Simulation summary

| Compound | Symmetry | System | measured | Functional | Remark | Result |
|---|---|---|---|---|---|---|
| Al3Ga2Ta | P-4m2, no. 115 | - | - | mBEEF | - | density of states N(E) averaged over approximately EF ± 0.4 eV 0.408 states/eV per atom |
| InAl3Sb4 | Pmm2 | - | - | HISS | - | theoretical band gap 1.8 eV |
| PSbSiZn | Cc, no. 9 | -1.5% biaxial strain in the (001) plane | - | PBEsol+D3(BJ) | - | theoretical lowest direct bandgap 0.922 eV |
| Al2IrMg4Pt | P-6m2, no. 187 | - | - | r2SCAN+SOC | - | formation enthalpy -0.7 eV atom⁻¹ |
| NiSi | Pmmn, no. 59 | +3.38% shear strain between [001] and [010] | unstrained NiSi (Pnma): band gap 0 eV (a metal, no gap) | HSE06 | - | theoretical band gap 0.0 eV |
| CdO2PSe | C2/m, no. 12 | - | - | r2SCAN+D3(BJ) | - | conduction-band effective mass 0.31 m_e |
| SiV5 | Cmmm, no. 65 | - | - | LDA | - | density of states N(E) averaged over approximately EF ± 0.2 eV 1.003 states/eV per atom |
| Fe2Ge4IrRuSr2 | C222, no. 21 | - | - | HSEsol | doubtful | cell volume per atom 18 Å³ per atom |
| In4Se7Sn | P-3m1, no. 164 | - | - | r2SCAN+rVV10 | - | lowest zone-center optical phonon frequency (negative if imaginary) -59.87 cm⁻¹ |
| Lu6O12Te | R-3, no. 148 | - | - | SevenNet-l3i5 (machine-learned potential) | - | cell volume per atom 13 Å³ per atom |
| Mo5Ti3 | P-4m2, no. 115 | - | - | PET-OMAD-S (machine-learned potential) | - | Hill-averaged shear modulus GH 52.89 GPa; Young's modulus (Voigt–Reuss–Hill average) 145.4 GPa; C11 260.0 GPa; C12 177.1 GPa; C13 144.5 GPa; C33 287.6 GPa |
| GeSnSr2Zn2 | P-6m2, no. 187 | - | - | r2SCAN | - | mass density 5.212 g cm⁻³; average nearest-neighbor distance ⟨dNN⟩ 2.857 angstrom; unit cell dimension a 4.481 angstrom; lattice parameter c 9.113 angstrom; mean bond length between the Sr site and its 12 nearest neighbours 3.448 angstrom |